With DFT-HSE06, we obtain for Sr₃AlSb₃ (Cmce, #64) a Δn at 193 nm (HSE06 bands) of 0.105 and a real part of the complex refractive index at 193 nm from HSE06 bands of 1.19.
Calculations on KLaTe₂ (R3̄m, #166) with strained cells' levels (r²SCAN, without spin-orbit coupling) yield an electron deformation potential of 3.2 eV.
With G0W0 from r²SCAN, with spin-orbit coupling where it matters, averaged at 300 K, over all directions, we obtain for Cd4TeSe3 (I-42m) (start: r²SCAN, carriers: electrons) an average electron effective mass (G0W0) of 0.111 mₑ.
With DFT-r2SCAN, we obtain for Mg₂In₆Sn(0 0 1) (P1̄, #2) a surface energy γ of 0.48 J/m².
With G0W0 from r²SCAN, we obtain for alpha-YAl₃ a G0W0 electron lifetime at 2 eV of 15.8 fs, a G0W0 electron inelastic mean free path at 2 eV of 8.8 nm, a G0W0 electron inelastic mean free path at 5 eV of 1.2 nm, a hot-hole lifetime at 2 eV (G0W0) of 8.5 fs and a hot-hole inelastic mean free path λ_h at 2 eV from one-shot GW of 5.0 nm.
With Boltzmann equation in r²SCAN+rVV10, we obtain for Ag₂CdSiTe₄ (I4̄, #82) (temperature: 300) an average κ_L at 300 K (BTE, r2SCAN) of 0.77 W/m-K, a minimum principal component of κ_ph(300 K) from the BTE at the r²SCAN level of 0.72 W/m-K, a max/min LTC anisotropy at 300 K (DFT-r2SCAN + BTE) of 1.10, a ⟨Γ/ω⟩ (phonon BTE, r2SCAN, 300 K) of 5.28 % and a fractional contribution of intermode tunnelling to κ_ph at T = 300 K from the phonon Boltzmann equation in r2SCAN of 13.09 %.
Calculations on HgZn₂S₃ (Cc, #9) with DD-RSH-CAM with spin-orbit coupling yield a computed energy band gap of 2.58 eV.
With DFT-r2SCAN, we obtain for Y3AlSe6 (Cmc21) a density ρ of 4.88 g/cm^3, a ΔE vs. competing phases of 12 meV/atom and an energy of cohesion of 5.00 eV/atom.
With first-order quasi-harmonic phonons in HSE06 (with r²SCAN's k-mesh correction), we obtain for Al₁₁O₁₅N (P1, #1) a HSE06 volume at 300 K including vibrational effects of 9.25 Å^3/atom and a proportion of the positive thermal expansion contribution cancelled by negative-Grüneisen phonons at 300 K in HSE06 of 0.00 %.
With r²SCAN with independent particles and HSE06's gap, at 589 nm, we obtain for Ba₃W₂O₉ (C2/c, #15) (gap: HSE06, wavelength: 589, thickness: 500) a refractive index n at 589 nm (below the direct band gap) of 2.161 and a birefringence Δn at 589 nm for a photon energy below the direct gap of 0.106.
Calculations on SbSiTe₃ (R3̄, #148) with DFT-HSE06 yield a computed energy band gap of 0.92 eV. Measurements on it find a band gap of 0.6 eV (powder, optical absorption edge).
With DFT-r2SCAN, we obtain for Li₂CN₂ (I4/mmm, #139) a density ρ of 1.54 g/cm^3, a ΔE vs. competing phases of -366 meV/atom and an energy of cohesion of 4.83 eV/atom. Measurements on it find a density of 1.51 g/cm³ (tetragonal).
Calculations on Ca₄HgSe₅ (R3m, #160) with DFT-r2SCAN yield a r2SCAN electronic dielectric constant of 5.00.
Calculations on Co7Ni2 (Cmcm) with DFT-r2SCAN yield a fully quasi-harmonic mean linear thermal expansivity at T = 300 K computed with r2SCAN of 13.3 10⁻⁶/K, a degree of cancellation of the positive thermal expansivity contribution by negative-γ phonon modes at T = 300 K (r2SCAN meta-GGA) of 0.00 % and an absolute deviation of the average CLTE at 300 K from 21 × 10⁻⁶/K, calculated with r²SCAN of 8.7 10⁻⁶/K.
Calculations on YCu₂ScTe₄ (P3m1, #156) (temperature: 300, bands: hse06, carriers: holes, doping: 19) with AMSET without the carriers' screening of phonons (r²SCAN's bands fitted to HSE06's, with spin-orbit coupling) yield an AMSET thermopower at 300 K for 10¹⁹ cm⁻³ hole doping of 179 uV/K, a p-type PF_max (AMSET, 300 K) of 8.5 μW/(cm K²), a maximum p-type power factor along the best axis at 300 K from AMSET of 9.4 μW/(cm K²), a ratio of the maximum p-type power factor along the best axis to the worst-axis power factor at the same carrier concentration (AMSET, 300 K) of 1.1 and a dimensionless figure of merit at 300 K, optimized over hole concentration, for an assumed phonon thermal conductivity of 0.17.
With r²SCAN+DMFT at 600 K with a fixed double counting, paramagnetic, we obtain for Fe₄Al₃Si (P4/mmm, #123) (double counting: fixed, kelvin: 600) a PM-state E_gap (DMFT) of 0.0 eV and a maximum instantaneous local moment along a single axis (DMFT) of 1.96 μB.
Calculations on Sr₂SiO₃Cl₂ (I4/m, #87) with Boltzmann equation in r²SCAN yield a fractional contribution of intermode tunnelling to κ_ph at T = 300 K from the phonon Boltzmann equation in r2SCAN of 32.65 %, a max/min LTC anisotropy at 300 K (DFT-r2SCAN + BTE) of 1.14, a minimum principal component of κ_ph(300 K) from the BTE at the r²SCAN level of 0.95 W/m-K, a ⟨Γ/ω⟩ (phonon BTE, r2SCAN, 300 K) of 4.34 % and a directionally averaged lattice contribution to the thermal conductivity at 300 K (DFT, r2SCAN) of 1 W/m-K.
With perturbation theory (r²SCAN), we obtain for Ba₂GeAs₂ (P2₁/c, #14) a high-frequency dielectric constant ε_∞ used in the AMSET calculation of 10.2.
With DFT-HSE06, we obtain for LuO(OH) (P2₁/m, #11) a computed lowest direct bandgap of 5.58 eV, a density ρ of 8.25 g/cm^3 and a ΔE vs. competing phases of -2 meV/atom.
With DFT-HSE06, we obtain for LaCuOS (P4/nmm, #129) a computed energy band gap of 2.89 eV. In experiments on LaCuOS (P4/nmm), the band gap is 3.1 eV.
Calculations on zinc-blende CoO with DFT-r2SCAN yield a largest atom-resolved magnetic moment of 2.29 μB, a magnetisation μ_0M of 0.00 T and an E(lowest non-FM order) − E(FM) of -139 meV per magnetic atom. Experiment gives CoO (NaCl type, Fm-3m) an ordered moment of 3.8 μB (for Co, extrapolated to 0 K).
With DFT-HSE06, we obtain for CsNbOBr₄ (C2, #5) an E_f of -1.65 eV/atom.
With DFT-r2SCAN, we obtain for CaNi₄In₆ (I4̄2m, #121) a magnetic moment of 0.00 μB per atom.
Calculations on BiRhTe(1 0 0) (Pca2₁, #29) with r²SCAN+rVV10 yield a work function φ of 4.63 eV.
Calculations on Cd₃ZnTe₄ (P4̄3m, #215) (gap: own, wavelength: 589, thickness: 500) with r²SCAN with independent particles and HSEsol's gap, where absorption reaches 1 per μm yield an absorption onset (α = 1 μm⁻¹) of 1.67 eV.
Calculations on CeGeO₄ (I4₁/amd, #141) with DFT-r2SCAN yield a frequency of the most intense Raman mode above 50 cm⁻¹ of 761 cm⁻¹, a Raman scattering efficiency of the strongest peak above 50 cm⁻¹ of 699.3 10⁻⁹ per cm and steradian, a total Raman scattering efficiency above 50 cm⁻¹ (excluding LO modes) of 2208.7 10⁻⁹ per cm and steradian, an area of the most intense Raman band as a percentage of the total spectral area of 32 % and an ω_max(Γ) without LO-TO splitting of 827 cm⁻¹.
With QSGW with the vertex, we obtain for antiperovskite Ca₃SnO (Pm3̄m, #221) a quasiparticle band gap from QSGW including vertex corrections of 0.65 eV and a smallest direct gap in vertex-corrected quasiparticle self-consistent GW of 0.65 eV.
With phonons at Γ and the response to a field (r²SCAN+rVV10), we obtain for LiHgI₃ (Cmc2₁, #36) a total (electronic + ionic) dielectric constant passed to AMSET of 10.7 and an effective polar phonon energy of 15 meV.
With DFT-HSE06, we obtain for Hg₃SbI₂Cl (Pm, #6) an assured hole Fermi surface complexity factor (HSE06) of 2.8, an assured HSE06 hole DOS effective mass of 0.59 mₑ, a N_v*K* (electrons, HSE06) of 1.5, a HSE06 conduction-band effective mass in the light-mass direction of 0.08 mₑ, a HSE06 electron effective mass along the heaviest direction of 0.59 mₑ and a smallest HSE06 direct gap between the first and second conduction bands near the band edge of 0.54 eV.
Calculations on Sr₄V₄O₁₁ (Cmmm, #65) with DFT-r2SCAN yield a largest atom-resolved magnetic moment of 1.17 μB, a magnetisation μ_0M of 0.00 T, a modulus of the electron spin polarization P(E_F) of 0.00 % and an E(lowest non-FM order) − E(FM) of -23 meV per magnetic atom.
Calculations on AgCuGa₂Te₂Se₂ (C2, #5) with r²SCAN+rVV10 yield a computed energy band gap of 0.60 eV.
With r²SCAN+rVV10, we obtain for Hg₅TeS₄ (P3m1, #156) a bandwidth of hyperbolic dispersion of 0.00 eV, a C* value in CIELAB colour space of 3, a lightness index L* of 61, a colour coordinate a* of -3, a b* color value (+ yellow, − blue) of 0.0 and a solar absorption efficiency of a flat surface of 73 %.